DFT results

Task: estimate the LDA result for Sr4Hf3ZrO12 (P4/m) (remark: doubtful: it includes the strain energy of another functional's geometry).
Answer: energy of formation -3.71 eV per atom

Q: What does r²SCAN+D3(BJ) give for a 2D form of BiSbSeTe2 (P2/m) (1-layer slab)?
A: The mean distance to the nearest neighbour is 2.995 Å, the height between the outermost atoms is 7.188 Å, the lattice constant a is 4.234 Å and the lattice constant b is 7.349 Å.

Task: estimate the r2SCAN result for NbK6SbSe8 (R3).
Answer: energy of formation -1.18 eV per atom

Q: What does PBE+D3(BJ) give for a sheet of Bi2Te2S (R-3m) (2 layers)?
A: The cleavage energy is 0.43 J/m².

Q: What does PBE give for a (10-10)-oriented SnPb2SeTe2 surface (P-3m1) (15.7 Å thick film)?
A: The mean distance to the nearest neighbour is 3.023 Å, the distance between the film's outermost nuclei is 14.54 Å and the shortest distance between two atoms is 2.885 Å.

Task: estimate the PBEsol result for a (001)-oriented ordered W0.5Mo0.5Si2 surface (I41/amd) (11.7 Å thick film).
Answer: density of states within about 0.2 eV of the Fermi level 0.402 states/eV per atom

Q: What does PBE give for a (001) slab of WGeSi (~12 Å thick ({110} of the parent tetragonal lattice))?
A: The density of states within about 0.2 eV of the Fermi level is 0.627 states/eV per atom.

Q: What does HSEsol give for ZnMn3F8 (P2/m)?
A: The calculated band gap is 3.59 eV.

Task: estimate the LDA result for the (100) surface of Si5C2Ge3 (I-4m2) (7.1 Å film).
Answer: calculated band gap 0.00 eV

Experiment gives In (I4/mmm) a work function of 4.16 eV.
Task: estimate the PBEsol result for the (001) surface of indium metal (In) (Fm-3m) (21.1 Å thick film).
Answer: work function 4.09 eV

Q: What does SCAN give for a (11-20)-oriented Al4GaP4As surface (R3m) (3.9 Å thick film)?
A: The electron affinity is 3.69 eV.

Task: estimate the SevenNet-l3i5 (machine-learned potential) result for Ag2K4SbAs (Amm2).
Answer: transverse speed of sound in a polycrystal 1.451 km/s and elastic Debye temperature 150.2 K

Q: What does PBEsol give for V_N^{0} (next to 2 W and 3 Zr) in WZrN2 (P-6m2) (supercell of 32 atoms)?
A: The density of states within about 0.4 eV of the Fermi level is 0.375 states/eV per atom.

Q: What does r2SCAN give for W_V (8-fold site) in hexagonal pentavanadium trisilicide (1 out of 20) (remark: doubtful)?
A: The net spin moment of the cell is 8.098 μB.

When CaSi (Cmcm) is measured, the formation enthalpy is -99.2 kJ/mol (give or take 0.023, at 298 K, from vapour pressures by Knudsen effusion).
Q: What does PET-OMAD-S (machine-learned potential) give for CrB-type calcium monosilicide?
A: The energy of formation is -0.59 eV per atom.

When PbSe (Fm-3m) is measured, the smallest direct gap is 0.29 eV (rocksalt, 300 K, direct).
Q: What does PBE give for rock salt lead monoselenide?
A: The calculated smallest direct gap is 0.250 eV.